[r2SCAN+rVV10] MgAg2SiTe4 [I-4]: formation energy = -0.31 eV atom⁻¹
[DFT (r2SCAN)] HfTi3C2 [R-3m]: formation energy = -0.72 eV atom⁻¹
[r2SCAN+U] Ni7ZnBa8F32 [P1]: formation energy = -3.29 eV atom⁻¹
[DFT (r2SCAN)] Cu3La [R-3m]: formation energy = -0.11 eV atom⁻¹
[r2SCAN+rVV10] Pa2Ir6B [Fm-3m]: formation energy = -0.83 eV atom⁻¹
[DFT (r2SCAN)] Ta2AlO6 [P4_2/mnm]: formation energy = -3.07 eV atom⁻¹
[revTPSS] Co2Zr5 [C2/c]: formation energy = -0.17 eV atom⁻¹
[r2SCAN+rVV10] Nd4AsTe3 [Cmmm]: formation energy = -1.76 eV atom⁻¹
[DFT (r2SCAN)] HgAg2GeTeS3 [Cm]: formation energy = -0.24 eV atom⁻¹
[DFT (r2SCAN)] V6SiC4 [Cmcm]: formation energy = -0.62 eV atom⁻¹
[optB86b-vdW] SnGeSe2 [Pmc2_1]: formation energy = -0.35 eV atom⁻¹
[DFT (r2SCAN)] MoB [I4_1/amd]: formation energy = -0.53 eV atom⁻¹ [observed: formation enthalpy -103.9 kJ/mol (powder, 298 K)]
[DFT (r2SCAN)] Sc2Pd3Ga [P-3m1]: formation energy = -0.88 eV atom⁻¹
[hybrid DFT (HSE06)] Ag2Se [Pnma]: formation energy = -0.15 eV atom⁻¹ [observed: Ag2Se (P212121): formation enthalpy -9 kcal/mol (298 K)]
[DFT (r2SCAN)] Na5GeAs3 [P2_1/c]: formation energy = -0.52 eV atom⁻¹
[DFT (r2SCAN)] Ruddlesden-Popper RuBa2O4: formation energy = -2.30 eV atom⁻¹